DFT results

Compound & Space group & Case & Method & Remark & Result & measured \\
\hline
CaSrTi2O6 & Amm2 & - & r²SCAN+D3(BJ)-ATM & - & hole mass (harmonic mean over directions) 1.227 m_e & - \\
Pt3Cu & Pmmm & at 10 GPa & PW91 & - & density of states within about 0.2 eV of the Fermi level 1.334 states/eV per atom & - \\
Na2MnZnAs2 & P-4m2 & - & DFT (PBE) & - & density 4.256 g/cm³; mean distance to the nearest neighbour 2.748 Å; lattice constant a 4.162 Å; lattice constant c 7.121 Å; mean distance from the As site to its 4 nearest neighbours 2.583 Å & - \\
tetragonal Re-Ag-Ga compound Re2AgGa & P4/mmm, #123 & - & DFT (PBE) & doubtful: it includes the strain energy of another functional's geometry & formation energy 0.67 eV/atom & - \\
2H-SnS2 & P-3m1 & -1.2% biaxial strain in the (0001) plane & PBE+D3(BJ)+SOC & - & calculated smallest direct gap 1.883 eV & unstrained SnS2 (P-3m1): smallest direct gap = 2.88 eV (optical measurement) \\
tetragonal zirconium titanium nitride ZrTiN2 & P4/mmm, #123 & - & DFT (PBEsol) & doubtful: it includes the strain energy of another functional's geometry & energy relative to the C2/m structure 29.61 meV/atom & - \\
orthorhombic Ge2 Hf1 O8 Zr1 & C222, #21 & - & MACE-MPA-0 (machine-learned potential) & - & volume 12.8 Å³/atom & - \\
orthorhombic chromium cobalt bromide CrCoBr4 & Cmmm, #65 & at 2 GPa & DFT (PBEsol) & - & lattice constant a 8.192 Å; lattice constant b 8.405 Å; lattice constant c 3.753 Å; density 5.533 g/cm³; mean distance to the nearest neighbour 2.491 Å & - \\
monoclinic gallium aluminum oxide GaAlO3 & Cm, #8 & -0.75% biaxial strain in the (001) plane & PET-OMat-S (machine-learned potential) & - & energy relative to the unstrained cell 1.270 meV/atom; mean in-plane stress, positive in tension -2.637 GPa & - \\
monoclinic indium scandium aluminum nitride In2ScAlN4 & Cm, #8 & - & AM05 & - & hole mass (harmonic mean over directions) 1.394 m_e & - \\
LaLuO3 & P-3m1 & - & DFT (PBEsol) & - & static dielectric constant 22.2 & LaLuO3 (perovskite, Pnma): static permittivity = 22 (single crystal) \\
trigonal Au-Cu-Sn compound AuCu5Sn6 & P-3m1, #164 & -3% biaxial strain in the (10-10) plane & PET-OMat-S (machine-learned potential) & - & energy relative to the unstrained cell 10.36 meV/atom; mean in-plane stress, positive in tension -2.445 GPa & - \\